First-principles data

* SrCuSbOSe$_{2}$ (P2$_{1}$/m, #11): HSE06 calculated bandgap energy 1.90 eV
* AuMo$_{3}$SeI$_{5}$ (P$\bar{1}$, #2): HSE06 calculated bandgap energy 2.27 eV
* LiMg$_{2}$NTe (P4/mmm, #123): GGA-PBE calculated bandgap energy 0.86 eV
* SrCd$_{2}$P$_{2}$ (P$\bar{3}$m1, #164): HSEsol calculated bandgap energy 1.51 eV; vs expt.: band gap 1.29 eV (a direct gap, at 298 K, by photoluminescence, on a powder)
* Ba$_{2}$TiSnS$_{6}$ (P$\bar{3}$m1, #164): r²SCAN+rVV10 calculated bandgap energy 0.78 eV
* InSb2Se3 (P-3m1): HSE06 calculated bandgap energy 0.00 eV
* AlO(OH) (aluminum oxide hydroxide) (Pmn2$_{1}$, #31): HSE06 calculated bandgap energy 7.90 eV
* SrCuAlS3 (Cmcm): DD-r²SCANH with spin-orbit coupling calculated bandgap energy 2.36 eV
* CaLa$_{4}$Te$_{7}$ (P$\bar{3}$m1, #164): HSE06 calculated bandgap energy 1.82 eV
* Ba3WO6 (Fm-3m): DD-r²SCANH with spin-orbit coupling calculated bandgap energy 5.02 eV
* ZnI2 (I-42d): HSE06 calculated bandgap energy 3.99 eV; vs expt.: ZnI2 (I41/acd): band gap 4.75 eV
* K$_{2}$Mo$_{2}$RuAs$_{3}$ (Amm2, #38): GGA-PBE calculated bandgap energy 0.00 eV
* Tl$_{3}$Ag$_{5}$Se$_{4}$ (Pm, #6), no spin: GGA-PBE calculated bandgap energy 0.51 eV
* EuIn$_{4}$ (C2/m, #12): r²SCAN calculated bandgap energy 0.00 eV
* Ba$_{4}$O(IO$_{6}$)(OH) (Amm2, #38): HSE06 calculated bandgap energy 2.65 eV
* BaRhTe (P6$_{3}$/mmc, #194): GGA-PBE calculated bandgap energy 0.00 eV